DFT results

KMn2N2 in I4/mmm; r2SCAN; formation enthalpy -0.44 eV/atom
O₆Se₂Th in C2/c; r2SCAN+rVV10; static εr 10.3
YCo3Pt2 in P6/mmm; r2SCAN; magnetic moment per atom 0.91 Bohr magnetons per atom
SrIn2As2 in P63/mmc; PBE; ρ_calc 5.29 g/cm^3; energy relative to competing phases -41 meV/atom; cohesive energy (E_coh) 3.06 eV/atom; N(EF) 0.004 per eV per atom
MnNiO₈Sb₂ in Imm2; r2SCAN+U; ρ_calc 6.25 g/cm^3
PbU2O4Cl4 in C2/m; r2SCAN+rVV10; ρ_calc 6.16 g/cm^3; energy relative to competing phases 26 meV/atom; cohesive energy (E_coh) 5.51 eV/atom
cadmium manganese oxide CdMn₂O₄ in I4₁/amd; r2SCAN+U; ρ_calc 5.66 g/cm^3; energy relative to competing phases -26 meV/atom
rubidium gadolinium palladium oxide RbGdPdO₃ in C2/m; r2SCAN; ρ_calc 6.89 g/cm^3; energy relative to competing phases 8 meV/atom; cohesive energy (E_coh) 5.04 eV/atom
Cu2FeGeS4 in I-42m; r2SCAN; volume 18.4 Å3/atom [experimental value: volume = 18.63 Å³/atom (diffraction)]
2H-LiNbSe₂ in P6₃/mmc; optB86b-vdW; formation enthalpy -1.12 eV/atom
Ni2F7 in Imma; r2SCAN+U; maximum atomic magnetic moment μ_max 1.28 μB; μ0M 0.11 T; abs(P(EF)) 100 %; ferromagnetic stabilization energy relative to the lowest competing magnetic order 9 meV per magnetic atom
lithium tantalum oxide LiTaO₃ in Pnma; r2SCAN; ρ_calc 7.73 g/cm^3; energy relative to competing phases 111 meV/atom; cohesive energy (E_coh) 6.45 eV/atom [experimental value: LiTaO3 (R3c): density = 7.428 g/cm³ (stoichiometric composition)]
lithium yttrium telluride LiYTe₂ in Fd3̄m; an optimally tuned hybrid with spin-orbit coupling; calculated energy band gap 1.75 eV
barium yttrium iron oxide Ba₂YFe₃O₈ in P4/mmm; r2SCAN; formation enthalpy -2.53 eV/atom
BrCl₅Ni₂Tl₂ in P4/mmm; r2SCAN+rVV10; formation enthalpy -1.07 eV/atom
sodium aluminum oxide NaAlO₂ in Pna2₁; r2SCAN; volume 12.3 Å3/atom